Hf2ZrS2Se4 (space group C2/m), -3% biaxial strain in the (001) plane, other dimensions held by HSE06+D3(BJ) -> lowest Γ-point phonon frequency excluding acoustic modes (imaginary reported as negative) 63.79 cm^-1
Au1 Ta4 (space group No. 69) by PET-OMAD-S (machine-learned potential) -> lowest Γ-point phonon frequency excluding acoustic modes (imaginary reported as negative) 36.12 cm^-1
CsScS2 (space group P63/mmc), -4.5% uniaxial strain along [1-100] by LDA -> lowest Γ-point phonon frequency excluding acoustic modes (imaginary reported as negative) 53.55 cm^-1
rhombohedral elemental antimony, +0.5% (11-20) biaxial strain by r²SCAN -> lowest Γ-point phonon frequency excluding acoustic modes (imaginary reported as negative) 114.2 cm^-1
skippenite (Bi2Se2Te) (space group R-3m), +1.5% biaxial strain in the (0001) plane by LDA -> lowest Γ-point phonon frequency excluding acoustic modes (imaginary reported as negative) 45.65 cm^-1
BaSrGa4S4Se4 (space group C222), at 4 GPa by HSE -> lowest Γ-point phonon frequency excluding acoustic modes (imaginary reported as negative) 33.60 cm^-1
As7 B1 In6 (space group No. 160) by PET-MAD-S 1.6 (machine-learned potential) -> lowest Γ-point phonon frequency excluding acoustic modes (imaginary reported as negative) 25.85 cm^-1
C1 Nb1 Zr2 (space group No. 63), +3% (010) biaxial strain by GGA-PBEsol -> lowest Γ-point phonon frequency excluding acoustic modes (imaginary reported as negative) 39.12 cm^-1
NaAg4Cl5 (space group I4/mmm) by r²SCAN -> lowest Γ-point phonon frequency excluding acoustic modes (imaginary reported as negative) 23.47 cm^-1
Ti2Ag (space group I4/mmm), -1.5% uniaxial strain along [001] by GGA-PBEsol -> lowest Γ-point phonon frequency excluding acoustic modes (imaginary reported as negative) 135.0 cm^-1
Nb1 Ru2 V1 (space group No. 123) by HSE12s -> lowest Γ-point phonon frequency excluding acoustic modes (imaginary reported as negative) 124.5 cm^-1
Zn2SiO4-III (space group Pnma), +1.5% shear strain between [001] and [010] by GGA-PBEsol -> lowest Γ-point phonon frequency excluding acoustic modes (imaginary reported as negative) 65.85 cm^-1
In2GeTe (space group I-42d), +0.8% biaxial strain in the (001) plane by r²SCAN -> lowest Γ-point phonon frequency excluding acoustic modes (imaginary reported as negative) 41.88 cm^-1
Zr2SeS (space group Imma) by GFN1-xTB (tight binding) (remark: doubtful: it relaxed to a cell whose proportions differ from the given one's by over 8%) -> lowest Γ-point phonon frequency excluding acoustic modes (imaginary reported as negative) -83.48 cm^-1
Ba1 Ge1 Ni1 Sn2 (space group No. 107) by MACE-MPA-0 (machine-learned potential) -> lowest Γ-point phonon frequency excluding acoustic modes (imaginary reported as negative) 83.90 cm^-1
At1 H4 N1 (space group No. 44) by PET-MAD-S 1.6 (machine-learned potential) -> lowest Γ-point phonon frequency excluding acoustic modes (imaginary reported as negative) -83.24 cm^-1
spinel ZnGa2O4 (space group Fd-3m), -1.5% uniaxial strain along [111], other dimensions held by GGA-PBEsol -> lowest Γ-point phonon frequency excluding acoustic modes (imaginary reported as negative) 126.0 cm^-1, direction-averaged optical dielectric constant 4.210, n_avg (long-wavelength limit, mean over directions) 2.052, optical birefringence (extraordinary minus ordinary) -0.011; vs expt.: unstrained ZnGa2O4 (Fd-3m): electronic permittivity = 3.78 (single crystal, infrared ellipsometry); unstrained ZnGa2O4 (spinel, Fd-3m): refractive index = 1.936 (single crystal, at 800 nm, ellipsometry)
C1 Cu1 Nb2 S2 (space group No. 156) by r²SCAN -> lowest Γ-point phonon frequency excluding acoustic modes (imaginary reported as negative) 94.32 cm^-1
SnTaAsO6 (space group P312) by HSE -> lowest Γ-point phonon frequency excluding acoustic modes (imaginary reported as negative) -198.0 cm^-1
Au2 Bi1 In2 Sb1 (space group No. 115), +2% (001) biaxial strain by r²SCAN -> lowest Γ-point phonon frequency excluding acoustic modes (imaginary reported as negative) 36.84 cm^-1
C1 Ga1 V2 (space group No. 194), (0001) biaxial strain, ε∥ = +3%, ε⊥ = 0 by GGA-PBEsol -> lowest Γ-point phonon frequency excluding acoustic modes (imaginary reported as negative) 91.39 cm^-1
Al5 Mo1 (space group No. 38) by PET-OMAD-S (machine-learned potential) -> lowest Γ-point phonon frequency excluding acoustic modes (imaginary reported as negative) 128.9 cm^-1
BaPbO3 (barium plumbate) (space group No. 160) by GGA-PBEsol -> lowest Γ-point phonon frequency excluding acoustic modes (imaginary reported as negative) 37.88 cm^-1
MgO2 (space group Cmcm) by GGA-PBEsol -> lowest Γ-point phonon frequency excluding acoustic modes (imaginary reported as negative) -144.7 cm^-1
Al1 B1 Ga1 In1 P4 (space group No. 6) by GFN1-xTB (tight binding) -> lowest Γ-point phonon frequency excluding acoustic modes (imaginary reported as negative) 25.79 cm^-1
BaSrPdGa (space group R3m), at 4 GPa by GGA-PBEsol -> lowest Γ-point phonon frequency excluding acoustic modes (imaginary reported as negative) 70.26 cm^-1
F1 Mg1 O2 Sb1 (space group No. 11), uniaxially strained by +2% along [001], zero transverse strain by r2SCAN+rVV10 -> lowest Γ-point phonon frequency excluding acoustic modes (imaginary reported as negative) 86.40 cm^-1
WF5 (tungsten(V) fluoride) (space group No. 15) by r2SCAN+rVV10 -> lowest Γ-point phonon frequency excluding acoustic modes (imaginary reported as negative) 65.45 cm^-1
D019 Fe3Ga (space group No. 194), +0.8% (10-10) biaxial strain by PET-OMat-S (machine-learned potential) -> lowest Γ-point phonon frequency excluding acoustic modes (imaginary reported as negative) 120.5 cm^-1
Ag3 Pt1 Ta2 (space group No. 166) by HSE -> lowest Γ-point phonon frequency excluding acoustic modes (imaginary reported as negative) -65.17 cm^-1
C6 Pb1 Si5 (space group No. 25) by GGA-PBEsol -> lowest Γ-point phonon frequency excluding acoustic modes (imaginary reported as negative) 108.2 cm^-1
Ir1 Ta3 (space group No. 223) by GGA-PBEsol -> lowest Γ-point phonon frequency excluding acoustic modes (imaginary reported as negative) 94.74 cm^-1, electron-phonon coupling constant λ 0.252, 300 K electron mean free path 8.872 nm